Computed values

rVV10 gives K3O4Sr2Tl [Cm] (remark: doubtful) a hole mass (harmonic mean over directions) of 3.290 m_e. HSE06 gives zinc-blende InN ((001) biaxial strain, ε = +1.6%) a volume of 15.7 Å³/atom. Measurements on unstrained InN (P63mc) find a volume of 15.39 Å³/atom (diffraction). PBEsol predicts that zinc-blende CdSe [F-43m] (under uniaxial strain of -3% in the [111] direction) has an energy relative to the unstrained cell of 4.622 meV/atom and a uniaxial stress, positive in tension of -1.682 GPa. PET-OMAD-S (machine-learned potential) gives Ag3Pt4Zn [I4/mmm] an elastic constant C44 of 66.75 GPa, a Poisson's ratio (Hill average) of 0.368, a longitudinal speed of sound in a polycrystal of 3.985 km/s, a transverse speed of sound in a polycrystal of 1.821 km/s and an elastic Debye temperature of 246.4 K. optB88-vdW predicts that AgAlCuPt [P4_2/mmc] has a volume of 14.8 Å³/atom. r2SCAN+D3(BJ) gives HfS6TiZr [Cm] (+2.4% [010] uniaxial strain, lateral dimensions fixed) an energy relative to the unstrained cell of 5.501 meV/atom and a uniaxial stress, positive in tension of 3.358 GPa. HSE06 gives AlIrLiZr [F-43m] (lattice parameters set to ZrIrCuAl values) a theoretical band gap of 0.00 eV. r2SCAN predicts that RhTi [P2/m] has a density of 8.506 g/cm³, a mean distance to the nearest neighbour of 2.612 Å, a lattice constant a of 4.481 Å, a lattice constant b of 2.953 Å, a lattice constant c of 6.865 Å and a β of the conventional cell of 103.5 °. Experimentally, RhTi (phase not stated) has a density of 8.31 g/cm³.